Mg3SeS2 [P-3m1] by DFT (r2SCAN) => density 3.22 g/cm³, energy above competing phases 15 meV/atom, cohesive energy 3.85 eV/atom
(20-21)-oriented D019 Ti3In surface by DFT (r2SCAN) => work function 4.14 eV
SrAu3Ge [P4/nmm] by DFT (r2SCAN) => bulk modulus 80 GPa
(0001)-oriented NiTa3S6 surface [P6_322] by DFT (r2SCAN) => work function 4.82 eV
Ti2Ge [I4/mcm], (312) surface by DFT (r2SCAN) => work function 3.96 eV
BaSi6N8 [Imm2] by diffusion Monte Carlo on cohesion (with LDA's fixed nodes, against r²SCAN) => correction by diffusion Monte Carlo to the cohesive energy 0.02 eV per atom
BYNO [Fm-3m] by hybrid DFT (HSE06) => computed least direct gap 4.50 eV; vs experimental value: band gap 3.8 eV (powder, diffuse reflectance)
YZr2N3 [P-3m1] by DFT (r2SCAN) => density 6.80 g/cm³, energy above competing phases 9 meV/atom, states at Fermi level 0.26 per eV per atom
(010)-oriented KSi3As3 surface [Pbam] by DFT (r2SCAN) => ionization energy 4.11 eV
PbNiF6 [R-3] by r²SCAN+U => net magnetic moment 0.00 μB/atom
cubic PTO [Pm-3m] by hybrid DFT (HSE06) => computed band gap 2.73 eV
Sr3CrN3 [P6_3/m] by DFT (r2SCAN) => bulk modulus 53 GPa
GdCuO2 [R-3m] by hybrid DFT (HSE06) => strongest Raman line above 50 cm⁻¹ in HSE06 356 cm⁻¹, scattering efficiency of the strongest Raman line above 50 cm⁻¹ in HSE06 93.6 10⁻⁹ per cm and steradian, scattering efficiency of all the Raman lines above 50 cm⁻¹, longitudinal ones aside, in HSE06 101.1 10⁻⁹ per cm and steradian, share of the strongest Raman line in the spectrum's area, in HSE06 93 %, highest vibration at Γ, without the longitudinal shift, in HSE06 665 cm⁻¹
Ho4InS2 [Cmcm] by r²SCAN+rVV10 => density 8.23 g/cm³, energy above competing phases 0 meV/atom, states at Fermi level 0.57 per eV per atom
selenium [R-3] by r²SCAN+rVV10 => density 4.82 g/cm³, energy above competing phases 24 meV/atom, cohesive energy 2.68 eV/atom; vs experimental value: density 4.71 g/cm³ (rhombohedral Se6); Se (P3121): cohesive energy 223.4 kJ/mol, or 2.315 eV per atom (enthalpy of atomisation at 298 K)
Ga2GeS [I-42d] by AFQMC on cohesion (against r²SCAN) => correction by AFQMC to the cohesive energy 0.10 eV per atom
alpha-silicon nitride [P31c] by DFT (r2SCAN) => bulk modulus 240 GPa; vs experimental value: bulk modulus 248 GPa (α, polycrystal)
(101)-oriented iridium oxide surface [P4_2/mnm] by DFT (r2SCAN) => surface energy 2.00 J/m2
Fe3Pd5 [Cmmm] by DFT (r2SCAN) => net magnetic moment 1.44 μB/atom
Mn3Co [Cmcm], (131) surface by DFT (r2SCAN) => surface energy 2.20 J/m2
Sr3B2S6 [C2/c] by derived from diffusion Monte Carlo on cohesion (with LDA's fixed nodes) and from the RPA on formation and cohesion (on r²SCAN's orbitals) => shortfall of the RPA's cohesive energy 0.24 eV per atom
Ca6N3H2Br [P-3m1] by DFT (r2SCAN) => net magnetic moment 0.00 μB/atom
Hg3BeS4 [I-42m] by r²SCAN+rVV10 => volume 22.1 Å³/atom
LiSr4B3N6 [Im-3m] by hybrid DFT (HSE06) => computed least direct gap 4.16 eV